Calculated properties

Formula & Space group & System & experiment & Theory & Remark & Result \\
\hline
Ba2AuAg3Sn4 & P-4m2 & - & - & r2SCAN & - & density of states N(E) averaged over approximately E_F ± 0.4 eV 0.459 states/eV per atom \\
Pb2SeTe(100) slab & Pmmn, no. 59 & d_slab = 17.7 Å & - & HSE12 & - & electron affinity (EA) 3.8 eV \\
beta-Cr2N & P-31m, no. 162 & tungsten replacing chromium, 1-in-18 replacement & - & vdW-DF-cx & doubtful: it includes the strain energy of another functional's geometry & ΔE_sub 0.7 eV \\
PtAuBi2 & R-3m, no. 166 & - & - & PET-OMAD-S (machine-learned potential) & doubtful: it relaxed to a cell whose proportions differ from the given one's by over 8%; without LO-TO splitting & highest phonon wavenumber at q = 0 (without LO–TO splitting) 111 cm-1 \\
Ni2Cu3Al3 & P-62m, no. 189 & - & - & r2SCAN & - & density of states N(E) averaged over approximately E_F ± 0.4 eV 0.291 states/eV per atom \\
Sc2InN3 & Pmmm, no. 47 & neutral vacant scandium site (site 2 of 3), 48 atoms/cell & - & r2SCAN & - & average outward breathing displacement of the defect's nearest neighbours 0.160 Å; largest host-atom relaxation distance 0.167 Å \\
Ag14SnGe & Amm2 & neutral O interstitial, 32-atom cell & - & PBEsol & - & density of states N(E) averaged over approximately E_F ± 0.4 eV 0.294 states/eV per atom \\
CaGeO3 & I4/mcm, no. 140 & - & CaGeO3 (P-1): formation enthalpy = -1280 kJ/mol (298 K, thermochemical tables) & MACE-MPA-0 (machine-learned potential) & - & ΔH_f -2.4 eV/atom \\